Relaxed structures from a DFT study of Ag on Si's site in GeSi (F-43m)

They can include metastable forms and reference structures, such as a clean host or a free molecule. Learned potentials proposed many of the starting structures, and made any amorphous part.

A periodic cell (AgGe27Si26, charge +1), relaxed in HSE06:
54
Lattice="-8.3202 0 8.3202 0 8.3202 8.3202 -8.3202 8.3202 0" pbc="T T T"
Ge -5.548 5.563 0.022
Ge -8.292 5.562 2.772
Ge -2.785 5.554 2.779
Ge -0.126 2.902 2.886
Si -4.163 4.154 4.153
Si -6.897 6.95 4.154
Si -9.707 9.636 4.172
Ge -2.769 2.792 5.547
Ge -5.537 5.55 5.537
Ge -2.774 8.293 5.543
Ge -0.007 5.552 5.554
Ge -8.293 8.299 5.566
Ge -5.521 11.069 5.566
Si -6.971 4.169 6.901
Si -9.704 6.924 6.934
Si -4.161 6.927 6.936
Si -12.467 9.638 6.927
Si -6.928 9.71 6.942
Si -9.693 12.472 6.944
Ge -5.441 2.903 8.181
Ge -8.312 5.55 8.325
Ge -2.758 5.555 8.31
Ge -11.075 8.301 8.344
Ge -5.542 8.313 8.319
Ge -8.312 11.085 8.327
Ge -2.791 11.081 8.303
Si -9.729 4.164 9.666
Si -6.931 6.94 9.705
Si -12.494 6.958 9.735
Ag -15.252 9.697 9.703
Si -9.698 9.709 9.71
Si -4.164 9.71 9.703
Si -6.93 12.481 9.706
Si -9.681 15.275 9.714
Si -12.463 12.466 9.752
Ge -5.551 5.55 11.086
Ge -8.319 8.313 11.094
Ge -2.791 8.309 11.079
Ge -11.072 11.07 11.117
Ge -5.546 11.087 11.088
Ge -13.792 8.341 11.182
Si -9.702 6.927 12.474
Si -12.448 9.686 12.509
Si -6.933 9.71 12.47
Si -15.205 12.471 12.501
Si -9.696 12.503 12.469
Si -12.477 15.24 12.479
Ge -5.558 8.307 13.843
Ge -8.332 11.08 13.843
Ge -11.09 13.858 13.868
Si -9.749 9.712 15.206
Si -12.489 12.502 15.262
Si -15.249 15.268 15.266
Ge -8.426 8.334 16.517

A periodic cell (AgGe27Si26, net moment 1 μB), relaxed in DD-RSH-CAM:
54
Lattice="-8.3202 0 8.3202 0 8.3202 8.3202 -8.3202 8.3202 0" pbc="T T T"
Ge -5.538 5.554 0.015
Ge -2.776 5.533 2.775
Ge -8.298 5.553 2.778
Ge -5.499 8.314 2.831
Si -9.673 9.647 4.145
Si -4.159 4.141 4.155
Si -6.88 6.922 4.159
Ge -5.538 5.533 5.542
Ge -2.768 8.306 5.546
Ge -11.085 11.085 5.548
Ge -8.283 8.287 5.551
Ge -5.518 11.059 5.554
Ge -8.316 13.854 5.555
Si -6.958 4.165 6.905
Si -9.709 6.933 6.93
Si -4.148 6.916 6.93
Si -6.92 9.697 6.94
Si -9.69 12.459 6.945
Si -12.493 9.649 6.957
Ge -5.495 2.894 8.248
Ge -8.319 5.547 8.314
Ge -5.536 8.296 8.319
Ge -8.303 11.073 8.333
Ge -2.769 11.066 8.304
Ge -11.076 13.856 8.32
Ge -11.089 8.29 8.353
Si -9.72 4.161 9.678
Si -6.927 6.921 9.708
Ag -15.248 9.687 9.703
Si -9.698 9.698 9.715
Si -4.155 9.698 9.701
Si -12.458 12.471 9.742
Si -6.925 12.482 9.709
Si -9.685 15.245 9.691
Si -12.484 6.928 9.754
Ge -8.316 8.297 11.098
Ge -11.085 11.059 11.117
Ge -5.546 11.074 11.087
Ge -13.854 13.867 11.101
Ge -11.087 16.617 11.073
Ge -8.373 2.893 11.151
Si -9.705 6.915 12.484
Si -12.461 9.657 12.496
Si -6.932 9.697 12.477
Si -15.212 12.476 12.505
Si -9.695 12.48 12.471
Si -12.464 15.249 12.488
Ge -8.331 11.067 13.86
Ge -11.086 13.848 13.87
Ge -13.881 16.614 13.864
Si -9.722 9.675 15.23
Si -12.481 12.48 15.263
Si -15.266 15.238 15.261
Ge -8.376 8.309 16.564

A periodic cell (AgGe27Si26, charge -2, net moment 1 μB), relaxed in DD-RSH-CAM with forces of up to 0.10 eV/Å left:
54
Lattice="-8.3202 0 8.3202 0 8.3202 8.3202 -8.3202 8.3202 0" pbc="T T T"
Ge -8.324 5.553 2.778
Ge -11.068 8.306 2.766
Ge -5.561 8.317 2.769
Si -6.891 6.935 4.148
Si -9.688 9.726 4.146
Si -4.165 4.169 4.162
Ge -5.571 5.547 5.537
Ge -8.313 8.305 5.528
Ge -8.322 2.748 5.576
Ge -11.104 11.079 5.552
Ge -8.309 13.868 5.562
Si -6.918 4.165 6.932
Si -9.71 6.936 6.934
Si -4.148 6.926 6.916
Si -6.934 9.701 6.927
Si -9.713 12.484 6.935
Si -12.51 9.721 6.962
Ge -11.062 2.749 8.321
Ge -5.554 2.837 8.326
Ge -13.864 5.55 8.318
Ge -8.326 5.532 8.32
Ge -11.117 8.304 8.331
Ge -5.54 8.305 8.315
Ge -8.322 11.085 8.321
Ge -11.089 13.864 8.338
Ge -8.316 16.622 8.316
Si -9.715 4.17 9.73
Si -6.934 6.927 9.71
Ag -15.285 9.719 9.72
Si -9.717 9.702 9.708
Si -4.15 9.7 9.708
Si -12.479 12.486 9.695
Si -6.934 12.483 9.709
Si -9.697 15.248 9.663
Si -12.5 6.937 9.752
Ge -8.332 2.857 11.117
Ge -11.113 5.551 11.075
Ge -8.329 8.306 11.102
Ge -11.121 11.071 11.1
Ge -5.546 11.084 11.095
Ge -13.862 13.857 11.103
Si -9.726 6.926 12.495
Si -12.503 9.644 12.462
Si -6.933 9.7 12.49
Si -15.27 12.495 12.495
Si -9.7 12.455 12.479
Si -12.472 15.257 12.486
Ge -13.865 11.073 13.843
Ge -11.097 8.352 13.865
Ge -11.09 13.843 13.869
Ge -13.875 16.623 13.888
Si -9.687 9.641 15.273
Si -12.48 12.455 15.262
Si -15.296 15.248 15.263

A periodic cell (AgGe27Si26, charge -3), relaxed in DD-RSH-CAM:
54
Lattice="-8.3202 0 8.3202 0 8.3202 8.3202 -8.3202 8.3202 0" pbc="T T T"
Ge -8.301 8.309 0.008
Ge -8.327 5.564 2.78
Ge -11.067 8.296 2.777
Ge -0.115 2.814 2.891
Si -6.878 6.953 4.135
Si -4.16 4.183 4.159
Si -9.774 9.746 4.226
Ge -5.586 5.543 5.53
Ge -8.326 8.299 5.519
Ge -8.308 2.76 5.591
Ge -13.864 8.296 5.567
Ge -11.156 11.078 5.603
Si -9.695 6.913 6.942
Si -4.15 6.921 6.913
Si -6.936 9.698 6.917
Si -9.713 12.498 6.932
Si -6.861 4.133 6.96
Si -12.533 9.737 6.982
Ge -11.048 2.745 8.323
Ge -8.307 5.488 8.322
Ge -13.861 5.557 8.314
Ge -11.115 8.298 8.314
Ge -5.544 8.301 8.316
Ge -8.323 11.084 8.316
Ge -13.935 11.038 8.388
Ge -11.091 13.859 8.35
Si -12.508 12.456 9.642
Si -9.692 15.261 9.647
Si -6.935 6.913 9.708
Si -9.723 9.702 9.704
Si -4.144 9.697 9.708
Si -6.936 12.492 9.707
Si -9.707 4.153 9.755
Si -12.493 6.948 9.752
Ag -15.387 9.726 9.829
Ge -11.102 5.556 11.056
Ge -13.882 8.324 11.065
Ge -8.324 8.308 11.098
Ge -11.133 11.083 11.085
Ge -5.545 11.085 11.094
Ge -13.871 13.812 11.085
Si -12.504 9.64 12.446
Si -9.726 6.934 12.495
Si -6.931 9.702 12.495
Si -9.696 12.449 12.475
Si -15.304 12.476 12.484
Si -12.487 15.233 12.472
Ge -13.869 11.068 13.824
Ge -11.1 8.357 13.867
Ge -11.094 13.832 13.87
Ge -16.613 13.873 13.875
Si -9.674 9.637 15.274
Si -12.488 12.443 15.265
Si -15.3 15.262 15.261

A periodic cell (AgGe27Si26, charge -1, net moment 2 μB), relaxed in DD-RSH-CAM with forces of up to 0.12 eV/Å left:
54
Lattice="-8.3202 0 8.3202 0 8.3202 8.3202 -8.3202 8.3202 0" pbc="T T T"
Ge -5.545 2.778 2.772
Ge -0.056 2.82 2.822
Ge -8.308 5.575 2.773
Si -4.158 4.174 4.159
Si -6.889 6.955 4.153
Si -9.711 9.693 4.171
Ge -2.77 2.779 5.545
Ge -5.558 5.554 5.538
Ge -8.308 8.304 5.547
Ge -5.535 11.079 5.544
Si -6.922 4.158 6.92
Si -9.698 6.924 6.94
Si -4.154 6.93 6.927
Si -12.466 9.695 6.923
Si -6.932 9.709 6.935
Si -9.7 12.49 6.935
Ge -5.498 2.821 8.258
Ge -8.314 5.521 8.323
Ge -13.866 5.577 8.326
Ge -11.093 8.305 8.329
Ge -5.543 8.312 8.32
Ge -8.315 11.096 8.324
Ge -11.083 13.874 8.329
Si -9.715 4.157 9.714
Si -6.931 6.924 9.707
Si -12.488 6.957 9.747
Ag -15.253 9.708 9.702
Si -9.704 9.708 9.706
Si -4.158 9.709 9.708
Si -12.47 12.47 9.702
Si -6.93 12.499 9.706
Si -9.693 15.275 9.681
Ge -11.1 5.555 11.079
Ge -13.828 8.345 11.137
Ge -8.319 8.312 11.094
Ge -11.094 11.079 11.103
Ge -13.866 13.843 11.091
Ge -11.092 16.628 11.088
Si -9.71 6.931 12.484
Si -12.465 9.677 12.494
Si -6.929 9.709 12.477
Si -15.256 12.471 12.488
Si -9.694 12.486 12.469
Si -12.48 15.241 12.477
Ge -11.093 8.324 13.865
Ge -8.322 11.085 13.867
Ge -16.627 13.873 13.872
Ge -11.088 13.855 13.869
Ge -13.868 16.63 13.863
Si -9.724 9.69 15.23
Si -12.488 12.487 15.263
Si -15.278 15.276 15.259
Ge -8.371 8.345 16.581
Ge -11.088 11.084 16.633

A periodic cell (AgGe27Si26, charge +1, net moment 2 μB), relaxed in DD-RSH-CAM:
54
Lattice="-8.3202 0 8.3202 0 8.3202 8.3202 -8.3202 8.3202 0" pbc="T T T"
Ge -2.781 5.557 2.783
Ge -0.067 2.917 2.853
Ge -5.473 8.247 2.853
Si -4.171 4.158 4.146
Si -9.691 9.668 4.149
Si -6.954 6.921 4.162
Ge -2.772 2.797 5.545
Ge -5.535 5.56 5.532
Ge -0.011 5.558 5.556
Ge -8.306 8.317 5.561
Ge -5.535 11.078 5.555
Si -6.965 4.188 6.901
Si -9.712 6.938 6.925
Si -4.155 6.943 6.925
Si -12.488 9.667 6.944
Si -6.925 9.709 6.941
Si -9.693 12.476 6.946
Ge -5.472 2.917 8.239
Ge -0.069 8.248 8.237
Ge -8.32 5.567 8.316
Ge -2.763 5.557 8.305
Ge -11.079 8.315 8.331
Ge -5.542 8.313 8.319
Ge -8.315 11.079 8.327
Ge -2.772 11.078 8.312
Ge -5.545 13.848 8.323
Si -9.727 4.183 9.673
Si -12.477 6.924 9.688
Si -6.93 6.94 9.706
Ag -15.254 9.714 9.703
Si -9.702 9.707 9.715
Si -4.159 9.708 9.698
Si -12.454 12.502 9.743
Si -6.931 12.472 9.705
Si -9.706 15.24 9.723
Ge -5.539 5.571 11.099
Ge -8.319 8.312 11.094
Ge -2.78 8.316 11.081
Ge -11.087 11.079 11.103
Ge -5.548 11.08 11.086
Ge -8.316 13.848 11.09
Si -9.711 6.943 12.483
Si -12.471 9.702 12.489
Si -6.937 9.709 12.472
Si -15.212 12.506 12.511
Si -9.706 12.479 12.482
Si -12.467 15.26 12.489
Ge -11.092 8.33 13.865
Ge -5.555 8.317 13.854
Ge -8.323 11.078 13.859
Ge -11.091 13.858 13.867
Si -9.712 9.702 15.242
Si -15.23 15.236 15.248
Si -12.474 12.478 15.253

A periodic cell (AgGe27Si26, charge +1), relaxed in DD-RSH-CAM:
54
Lattice="-8.3202 0 8.3202 0 8.3202 8.3202 -8.3202 8.3202 0" pbc="T T T"
Ge -5.546 5.558 0.02
Ge -8.294 5.557 2.774
Ge -2.786 5.556 2.779
Ge -0.13 2.913 2.894
Si -4.164 4.154 4.152
Si -6.9 6.948 4.152
Si -9.706 9.638 4.172
Ge -2.769 2.792 5.547
Ge -5.538 5.551 5.536
Ge -2.774 8.295 5.543
Ge -0.006 5.552 5.555
Ge -8.292 8.298 5.565
Ge -5.521 11.067 5.565
Si -6.971 4.17 6.901
Si -9.705 6.925 6.933
Si -4.161 6.926 6.936
Si -12.467 9.639 6.927
Si -6.928 9.709 6.942
Si -9.692 12.472 6.944
Ge -5.432 2.913 8.178
Ge -8.312 5.552 8.325
Ge -2.756 5.556 8.311
Ge -11.075 8.301 8.344
Ge -5.542 8.313 8.319
Ge -8.312 11.084 8.327
Ge -2.789 11.078 8.304
Si -9.729 4.166 9.665
Si -6.931 6.94 9.706
Si -12.495 6.956 9.732
Ag -15.257 9.724 9.698
Si -9.698 9.709 9.71
Si -4.164 9.71 9.703
Si -6.931 12.48 9.706
Si -9.682 15.271 9.716
Si -12.46 12.47 9.753
Ge -5.55 5.552 11.087
Ge -8.319 8.313 11.094
Ge -2.79 8.309 11.079
Ge -11.074 11.068 11.117
Ge -5.547 11.086 11.088
Ge -13.801 8.338 11.171
Si -9.702 6.927 12.475
Si -12.453 9.683 12.504
Si -6.933 9.71 12.47
Si -15.204 12.474 12.503
Si -9.697 12.499 12.471
Si -12.476 15.242 12.48
Ge -5.558 8.307 13.845
Ge -8.332 11.078 13.845
Ge -11.09 13.858 13.868
Si -9.744 9.707 15.212
Si -12.487 12.498 15.261
Si -15.247 15.264 15.266
Ge -8.419 8.323 16.524

A periodic cell (AgGe27Si26, charge +1), relaxed in HSE06:
54
Lattice="-8.3202 0 8.3202 0 8.3202 8.3202 -8.3202 8.3202 0" pbc="T T T"
Ge -5.55 2.781 2.768
Ge -8.288 5.596 2.779
Ge -2.771 5.554 2.787
Ge -0.099 2.862 2.882
Si -4.162 4.162 4.157
Si -6.883 6.962 4.171
Si -9.711 9.626 4.19
Ge -2.772 8.296 5.548
Ge -2.765 2.805 5.555
Ge -5.53 5.549 5.556
Ge -11.08 5.56 5.56
Ge -8.279 8.305 5.583
Ge -5.517 11.09 5.592
Ge -8.323 13.87 5.555
Si -6.96 4.155 6.916
Si -4.157 6.933 6.947
Si -12.453 9.627 6.926
Si -9.691 6.933 6.951
Si -6.918 9.718 6.963
Si -9.683 12.476 6.957
Ge -5.448 2.86 8.213
Ge -8.307 5.542 8.332
Ge -13.866 5.596 8.347
Ge -5.54 8.311 8.334
Ge -8.292 11.103 8.348
Ge -2.802 11.098 8.31
Ge -11.079 13.873 8.318
Ge -11.06 8.308 8.361
Si -9.717 4.152 9.679
Si -6.925 6.928 9.715
Si -12.48 6.969 9.749
Ag -15.256 9.631 9.705
Si -9.678 9.718 9.722
Si -4.168 9.718 9.709
Si -6.922 12.519 9.719
Si -9.686 15.286 9.705
Si -12.459 12.46 9.755
Ge -8.306 8.311 11.099
Ge -2.792 8.311 11.08
Ge -11.05 11.089 11.124
Ge -13.862 13.862 11.098
Ge -13.756 8.377 11.219
Si -9.695 6.932 12.481
Si -12.42 9.729 12.541
Si -6.929 9.718 12.47
Si -15.207 12.465 12.507
Si -9.688 12.53 12.474
Si -12.474 15.244 12.483
Ge -5.558 8.309 13.844
Ge -8.329 11.097 13.836
Si -9.771 9.747 15.188
Si -12.486 12.53 15.273
Si -15.26 15.28 15.262
Ge -8.448 8.37 16.496

A periodic cell (AgGe27Si26, atomic moments summing to 0.5 μB), relaxed in HSE06:
54
Lattice="-8.3202 0 8.3202 0 8.3202 8.3202 -8.3202 8.3202 0" pbc="T T T"
Ge -5.538 5.556 0.017
Ge -2.774 5.534 2.775
Ge -8.297 5.554 2.778
Ge -5.495 8.315 2.834
Si -9.672 9.65 4.143
Si -4.16 4.141 4.153
Si -6.88 6.923 4.16
Ge -5.537 5.532 5.541
Ge -2.769 8.308 5.546
Ge -11.086 11.087 5.548
Ge -8.283 8.288 5.551
Ge -5.518 11.061 5.554
Ge -8.316 13.854 5.556
Si -6.959 4.167 6.904
Si -9.709 6.934 6.929
Si -4.148 6.915 6.93
Si -6.92 9.697 6.939
Si -9.69 12.458 6.946
Si -12.496 9.651 6.959
Ge -5.505 2.891 8.255
Ge -8.32 5.548 8.315
Ge -5.536 8.295 8.319
Ge -8.303 11.072 8.334
Ge -2.771 11.068 8.304
Ge -11.076 13.855 8.319
Ge -11.09 8.292 8.352
Si -9.72 4.161 9.678
Si -6.926 6.921 9.708
Ag -15.245 9.67 9.705
Si -9.698 9.697 9.715
Si -4.155 9.697 9.7
Si -12.459 12.47 9.74
Si -6.925 12.482 9.709
Si -9.686 15.245 9.692
Si -12.482 6.928 9.755
Ge -8.366 2.889 11.142
Ge -8.317 8.295 11.098
Ge -11.085 11.06 11.116
Ge -5.547 11.073 11.086
Ge -13.853 13.867 11.101
Ge -11.086 16.618 11.074
Si -9.706 6.915 12.486
Si -12.46 9.66 12.497
Si -6.932 9.696 12.476
Si -15.213 12.476 12.504
Si -9.693 12.479 12.471
Si -12.463 15.25 12.489
Ge -8.33 11.066 13.859
Ge -11.085 13.847 13.87
Ge -13.881 16.615 13.865
Si -9.724 9.677 15.229
Si -12.482 12.481 15.264
Si -15.266 15.24 15.262
Ge -8.379 8.312 16.564

A periodic cell (AgGe27Si26, charge -1), relaxed in HSE06:
54
Lattice="-8.3202 0 8.3202 0 8.3202 8.3202 -8.3202 8.3202 0" pbc="T T T"
Ge -2.784 5.531 2.764
Ge -5.553 8.299 2.786
Si -6.887 6.909 4.148
Si -9.637 9.69 4.098
Si -4.164 4.14 4.153
Ge -5.549 5.534 5.532
Ge -8.292 8.295 5.525
Ge -11.095 11.065 5.543
Ge -8.322 13.848 5.553
Si -6.961 4.186 6.902
Si -4.147 6.918 6.917
Si -9.726 6.956 6.919
Si -6.926 9.698 6.926
Si -9.706 12.455 6.936
Si -12.546 9.69 6.996
Ge -5.565 2.933 8.322
Ge -8.334 5.568 8.302
Ge -11.123 8.299 8.349
Ge -5.535 8.301 8.312
Ge -8.315 11.067 8.326
Ge -11.084 13.852 8.32
Ge -5.543 13.862 8.32
Ge -8.321 16.608 8.292
Si -9.717 4.178 9.683
Si -6.933 6.933 9.707
Ag -15.259 9.696 9.691
Si -9.718 9.698 9.713
Si -4.146 9.697 9.699
Si -12.463 12.501 9.734
Si -6.933 12.475 9.706
Si -9.691 15.23 9.655
Si -12.499 6.915 9.757
Ge -8.29 2.927 11.09
Ge -8.33 8.302 11.102
Ge -11.117 11.058 11.113
Ge -5.55 11.066 11.086
Ge -13.847 13.895 11.112
Ge -8.32 13.863 11.093
Ge -11.061 16.619 11.065
Si -9.723 6.916 12.49
Si -12.497 9.629 12.467
Si -6.939 9.697 12.488
Si -15.219 12.508 12.509
Si -9.703 12.459 12.475
Si -12.456 15.278 12.499
Ge -11.097 8.334 13.861
Ge -13.844 11.059 13.851
Ge -8.339 11.057 13.885
Ge -11.091 13.842 13.868
Ge -13.893 16.616 13.891
Si -9.694 9.627 15.26
Si -12.478 12.458 15.262
Si -15.298 15.217 15.256
Ge -11.062 11.056 16.623

A periodic cell (AgGe27Si26, charge -2, atomic moments summing to 0.6 μB), relaxed in HSE06:
54
Lattice="-8.3202 0 8.3202 0 8.3202 8.3202 -8.3202 8.3202 0" pbc="T T T"
Ge -8.324 5.553 2.778
Ge -11.068 8.306 2.766
Ge -5.561 8.317 2.769
Si -6.891 6.935 4.148
Si -9.688 9.726 4.146
Si -4.165 4.169 4.162
Ge -5.571 5.547 5.537
Ge -8.313 8.305 5.528
Ge -8.322 2.748 5.576
Ge -11.104 11.079 5.552
Ge -8.309 13.868 5.562
Si -6.918 4.165 6.932
Si -9.71 6.936 6.934
Si -4.148 6.926 6.916
Si -6.934 9.701 6.927
Si -9.713 12.484 6.935
Si -12.51 9.721 6.962
Ge -11.062 2.749 8.321
Ge -5.554 2.837 8.326
Ge -13.864 5.55 8.318
Ge -8.326 5.532 8.32
Ge -11.117 8.304 8.331
Ge -5.54 8.305 8.315
Ge -8.322 11.085 8.321
Ge -11.089 13.864 8.338
Ge -8.316 16.622 8.316
Si -9.715 4.17 9.73
Si -6.934 6.927 9.71
Ag -15.285 9.719 9.72
Si -9.717 9.702 9.708
Si -4.15 9.7 9.708
Si -12.479 12.486 9.695
Si -6.934 12.483 9.709
Si -9.697 15.248 9.663
Si -12.5 6.937 9.752
Ge -8.332 2.857 11.117
Ge -11.113 5.551 11.075
Ge -8.329 8.306 11.102
Ge -11.121 11.071 11.1
Ge -5.546 11.084 11.095
Ge -13.862 13.857 11.103
Si -9.726 6.926 12.495
Si -12.503 9.644 12.462
Si -6.933 9.7 12.49
Si -15.27 12.495 12.495
Si -9.7 12.455 12.479
Si -12.472 15.257 12.486
Ge -13.865 11.073 13.843
Ge -11.097 8.352 13.865
Ge -11.09 13.843 13.869
Ge -13.875 16.623 13.888
Si -9.687 9.641 15.273
Si -12.48 12.455 15.262
Si -15.296 15.248 15.263

A periodic cell (AgGe27Si26, charge -3), relaxed in HSE06 with forces of up to 0.11 eV/Å left:
54
Lattice="-8.3202 0 8.3202 0 8.3202 8.3202 -8.3202 8.3202 0" pbc="T T T"
Ge -2.738 2.749 0.016
Ge -8.31 8.306 0.019
Ge -5.551 2.771 2.781
Ge -8.332 5.564 2.785
Ge -11.076 8.301 2.784
Ge -5.574 8.322 2.752
Ge -8.372 11.087 2.829
Si -6.887 6.95 4.149
Si -4.168 4.187 4.169
Si -9.745 9.753 4.196
Ge -5.596 5.546 5.548
Ge -8.333 8.303 5.526
Ge -5.559 11.073 5.513
Ge -8.315 2.75 5.594
Ge -13.866 8.299 5.572
Ge -11.119 11.081 5.569
Si -9.698 6.909 6.948
Si -4.151 6.927 6.915
Si -12.491 9.746 6.941
Si -6.944 9.7 6.925
Si -9.718 12.503 6.937
Si -6.875 4.131 6.961
Ge -8.315 5.487 8.336
Ge -13.864 5.56 8.316
Ge -11.119 8.298 8.317
Ge -5.547 8.304 8.317
Ge -13.875 11.05 8.331
Ge -8.329 11.09 8.322
Ge -11.101 13.864 8.36
Si -6.94 6.917 9.711
Ag -15.305 9.732 9.744
Si -9.724 9.7 9.707
Si -4.157 9.699 9.716
Si -12.504 12.457 9.65
Si -6.941 12.496 9.711
Si -9.705 15.26 9.659
Si -9.704 4.145 9.774
Si -12.501 6.949 9.759
Ge -11.113 5.553 11.061
Ge -8.332 8.303 11.103
Ge -11.135 11.076 11.092
Ge -13.883 13.811 11.089
Si -9.733 6.927 12.501
Si -12.514 9.642 12.454
Si -6.935 9.698 12.495
Si -9.701 12.447 12.481
Si -15.318 12.466 12.479
Si -12.494 15.23 12.474
Ge -11.101 8.363 13.869
Ge -11.097 13.834 13.873
Ge -16.613 13.87 13.881
Si -9.684 9.638 15.287
Si -12.49 12.445 15.267
Si -15.307 15.264 15.268

A periodic cell (AgGe27Si26, charge -1, atomic moments summing to 1.1 μB), relaxed in HSE06:
54
Lattice="-8.3202 0 8.3202 0 8.3202 8.3202 -8.3202 8.3202 0" pbc="T T T"
Ge -5.545 2.778 2.772
Ge -0.056 2.82 2.822
Ge -8.308 5.575 2.773
Si -4.158 4.174 4.159
Si -6.889 6.955 4.153
Si -9.711 9.693 4.171
Ge -2.77 2.779 5.545
Ge -5.558 5.554 5.538
Ge -8.308 8.304 5.547
Ge -5.535 11.079 5.544
Si -6.922 4.158 6.92
Si -9.698 6.924 6.94
Si -4.154 6.93 6.927
Si -12.466 9.695 6.923
Si -6.932 9.709 6.935
Si -9.7 12.49 6.935
Ge -5.498 2.821 8.258
Ge -8.314 5.521 8.323
Ge -13.866 5.577 8.326
Ge -11.093 8.305 8.329
Ge -5.543 8.312 8.32
Ge -8.315 11.096 8.324
Ge -11.083 13.874 8.329
Si -9.715 4.157 9.714
Si -6.931 6.924 9.707
Si -12.488 6.957 9.747
Ag -15.253 9.708 9.702
Si -9.704 9.708 9.706
Si -4.158 9.709 9.708
Si -12.47 12.47 9.702
Si -6.93 12.499 9.706
Si -9.693 15.275 9.681
Ge -11.1 5.555 11.079
Ge -13.828 8.345 11.137
Ge -8.319 8.312 11.094
Ge -11.094 11.079 11.103
Ge -13.866 13.843 11.091
Ge -11.092 16.628 11.088
Si -9.71 6.931 12.484
Si -12.465 9.677 12.494
Si -6.929 9.709 12.477
Si -15.256 12.471 12.488
Si -9.694 12.486 12.469
Si -12.48 15.241 12.477
Ge -11.093 8.324 13.865
Ge -8.322 11.085 13.867
Ge -16.627 13.873 13.872
Ge -11.088 13.855 13.869
Ge -13.868 16.63 13.863
Si -9.724 9.69 15.23
Si -12.488 12.487 15.263
Si -15.278 15.276 15.259
Ge -8.371 8.345 16.581
Ge -11.088 11.084 16.633

A periodic cell (AgGe27Si26, charge +1, atomic moments summing to 1.1 μB), relaxed in HSE06:
54
Lattice="-8.3202 0 8.3202 0 8.3202 8.3202 -8.3202 8.3202 0" pbc="T T T"
Ge -2.782 5.558 2.784
Ge -5.475 8.25 2.852
Si -4.171 4.159 4.145
Si -9.689 9.668 4.149
Si -6.954 6.92 4.161
Ge -2.772 2.8 5.545
Ge -5.536 5.56 5.532
Ge -0.01 5.558 5.556
Ge -8.306 8.316 5.561
Ge -5.535 11.078 5.555
Si -6.965 4.188 6.902
Si -9.713 6.938 6.924
Si -4.157 6.942 6.926
Si -12.49 9.667 6.944
Si -6.925 9.709 6.94
Si -9.692 12.476 6.946
Ge -5.475 2.918 8.244
Ge -0.068 8.248 8.237
Ge -8.32 5.569 8.315
Ge -2.763 5.557 8.305
Ge -11.08 8.315 8.331
Ge -5.543 8.314 8.319
Ge -8.315 11.079 8.327
Ge -2.771 11.077 8.312
Ge -5.543 13.847 8.323
Si -9.728 4.185 9.672
Si -12.478 6.924 9.689
Si -6.931 6.941 9.707
Ag -15.254 9.713 9.702
Si -9.703 9.707 9.714
Si -4.158 9.707 9.699
Si -12.453 12.503 9.744
Si -6.93 12.471 9.705
Si -9.706 15.24 9.724
Ge -5.539 5.572 11.099
Ge -8.32 8.314 11.094
Ge -2.779 8.316 11.083
Ge -11.086 11.079 11.104
Ge -5.546 11.079 11.085
Ge -8.316 13.848 11.089
Ge -8.384 2.918 11.168
Si -9.71 6.942 12.483
Si -12.47 9.701 12.49
Si -6.936 9.709 12.472
Si -15.213 12.506 12.511
Si -9.705 12.478 12.482
Si -12.467 15.26 12.49
Ge -11.093 8.327 13.866
Ge -5.556 8.316 13.854
Ge -8.322 11.078 13.859
Ge -11.091 13.858 13.867
Si -9.712 9.701 15.239
Si -15.229 15.235 15.248
Si -12.472 12.476 15.253

A periodic cell (AgGe27Si26, charge +1), relaxed in DD-RSH-CAM:
54
Lattice="-8.3202 0 8.3202 0 8.3202 8.3202 -8.3202 8.3202 0" pbc="T T T"
Ge -5.55 2.781 2.768
Ge -8.289 5.593 2.78
Ge -2.771 5.554 2.789
Ge -0.104 2.869 2.889
Si -4.163 4.162 4.157
Si -6.884 6.959 4.173
Si -9.712 9.628 4.191
Ge -2.772 8.299 5.548
Ge -2.765 2.807 5.555
Ge -5.529 5.55 5.556
Ge -11.081 5.56 5.559
Ge -0.005 5.55 5.555
Ge -8.28 8.305 5.583
Ge -5.517 11.089 5.59
Si -6.958 4.157 6.917
Si -4.157 6.935 6.946
Si -12.451 9.629 6.925
Si -9.691 6.933 6.95
Si -6.918 9.718 6.962
Si -9.683 12.476 6.957
Ge -5.44 2.867 8.208
Ge -8.307 5.543 8.332
Ge -13.865 5.594 8.346
Ge -5.54 8.311 8.334
Ge -8.292 11.103 8.348
Ge -2.8 11.098 8.31
Ge -11.08 13.874 8.316
Ge -11.06 8.308 8.36
Si -9.717 4.154 9.68
Si -6.925 6.928 9.715
Si -12.478 6.966 9.748
Ag -15.258 9.636 9.703
Si -9.679 9.719 9.722
Si -4.167 9.719 9.709
Si -6.922 12.519 9.718
Si -9.689 15.281 9.707
Si -12.458 12.463 9.754
Ge -8.306 8.311 11.099
Ge -2.791 8.312 11.081
Ge -11.051 11.089 11.124
Ge -13.862 13.863 11.098
Ge -13.755 8.368 11.22
Si -9.695 6.934 12.481
Si -12.422 9.726 12.539
Si -6.93 9.719 12.471
Si -15.207 12.468 12.508
Si -9.689 12.528 12.475
Si -12.474 15.245 12.484
Ge -5.558 8.31 13.844
Ge -8.329 11.097 13.838
Si -9.767 9.744 15.191
Si -12.485 12.529 15.272
Si -15.259 15.276 15.259
Ge -8.451 8.357 16.494
